zinc-blende CdS
functional: r2SCAN+rVV10
formation energy: -0.79 eV/atom
lab value: formation enthalpy -0.7651 eV/atom (powder, 298 K, oxide melt drop solution calorimetry)

SnSb4As3 in #6
functional: r²SCAN
formation energy: 0.00 eV/atom

PtTi3O8 in P-421m
functional: r2SCAN+U
formation energy: -2.57 eV/atom

TiZn4 in #87, NM calculation
functional: r²SCAN
formation energy: -0.03 eV/atom

Ir3Te4 in R-3m
functional: rev-vdW-DF2
formation energy: -0.03 eV/atom

SrLaO2(O2) in #8
functional: r²SCAN
formation energy: -2.52 eV/atom

Mg2HgAs2 in Ibca
functional: r2SCAN+rVV10
formation energy: -0.42 eV/atom

La3AlTe6 in Cmc21
functional: r²SCAN
formation energy: -1.54 eV/atom

Sc2MgIr2Sb2 in #122
functional: r²SCAN
formation energy: -0.84 eV/atom

NaInSb2 in #39
functional: r2SCAN+rVV10
formation energy: -0.26 eV/atom

CaOs6Si4 in #187
functional: r²SCAN
formation energy: -0.22 eV/atom

CdGaAlSiAs4 in I-4
functional: r2SCANh
formation energy: -0.35 eV/atom

Li5Cu2Al2 in P-3m1
functional: r²SCAN
formation energy: -0.12 eV/atom

Pb3As2 in #166
functional: vdW-DF3-opt2
formation energy: -0.03 eV/atom

Sc2Ni2SnTe in P-4m2
functional: HSE
formation energy: -0.93 eV/atom

CuPS in #62
functional: r²SCAN
formation energy: -0.30 eV/atom